Calculated properties

AgLuCs₂I₆ (Fm3̄m) was studied in revPBE+D3(BJ), where its volume equals 43 Å³ per atom.
Within MACE-MPA-0 (machine-learned potential), NiCo₂RuSi₈ (R3m) (uniaxial strain ∥ [11̄00]: -3%) is found to have a volume of 14 Å³ per atom.
Measurements on Pb2Ni3S2 (R-3m) find a volume of 17.51 Å³/atom (diffraction). Within AM05, shandite (Pb₂Ni₃S₂) is found to have a volume of 17 Å³ per atom.
Experimentally, unstrained Fe2MnSi (Fm-3m) has a volume of 10.92 Å³/atom (diffraction). Fe₂MnSi (Fm3̄m) (uniaxial strain ∥ [111]: +1.2%) was studied in MACE-MPA-0 (machine-learned potential), where its volume equals 11 Å³ per atom.
Within DFT (PBEsol), HfWO₄ (Cmmm) is found to have a volume of 12 Å³ per atom.
In the lab, unstrained AlCu (C2/m) shows a volume of 14.03 Å³/atom (diffraction). Within DFT (PBE), η2-AlCu (C2/m) (+1.5% uniaxial strain along [001]) is found to have a volume of 14 Å³ per atom.
Within PBE+D3(BJ), SnPF (P3m1) is found to have a volume of 20 Å³ per atom.
Within MACE-MPA-0 (machine-learned potential), WHfO₅ (Pm) is found to have a volume of 15 Å³ per atom.
Measurements on SnO2 (P42/mnm) find a volume of 11.97 Å³/atom (diffraction). SnO₂ (tin(IV) oxide) (P4₂/nmc) was studied in DFT (PBEsol), where its volume equals 11 Å³ per atom.
PdPtTe₄ (P2/m) (-1% biaxial strain parallel to (001)) was studied in DFT (PBEsol), where its volume equals 24 Å³ per atom.
MgSrCl₄ (R3̄m) was studied in DFT (PBE), where its volume equals 25 Å³ per atom.
Within vdW-DF2, PbHgTe₂ (P4/mmm) is found to have a volume of 37 Å³ per atom.
Within GFN1-xTB (tight binding), SnSi₄C₃Ge₂ (P3m1) is found to have a volume of 16 Å³ per atom.
Within optB88-vdW, Mo₃TiTe₈ (P6̄m2) is found to have a volume of 28 Å³ per atom.
Mn₂STe (P2₁/m) (uniaxial strain ∥ [001]: -0.8%) was studied in SevenNet-0 (machine-learned potential), where its volume equals 20 Å³ per atom.
Zn₃Cd₂O₅ (R3m) (+1.5% biaxial strain parallel to (101̄0)) was studied in DFT (PBE), where its volume equals 14 Å³ per atom.
Ti₂CaS₄ (Fd3̄m) was studied in DFT (PBEsol), where its volume equals 21 Å³ per atom.
Within SevenNet-0 (machine-learned potential), Ni₂Co₂GeSi₃ (Pm) (-3% biaxial strain parallel to (001)) is found to have a volume of 12 Å³ per atom.
NiCo₄Si₁₀ (C2/m) was studied in r2SCAN meta-GGA, where its volume equals 13 Å³ per atom.
GaInCu₂O₄ (P3̄m1) was studied in AM05, where its volume equals 12 Å³ per atom.
AlGa₂Sb₃ (P6₃mc) was studied in PET-OMat-S (machine-learned potential), where its volume equals 30 Å³ per atom.
Within DFT (PBEsol), Au2S3I (R-3m) is found to have a volume of 24 Å³ per atom.
Within DFT (PBEsol), ZnMg₄O₅ (I4/m) (-1% biaxial strain parallel to (001)) is found to have a volume of 9 Å³ per atom.
Within MACE-MPA-0 (machine-learned potential), AlGaIn₂O₆ (P6̄m2) is found to have a volume of 12 Å³ per atom.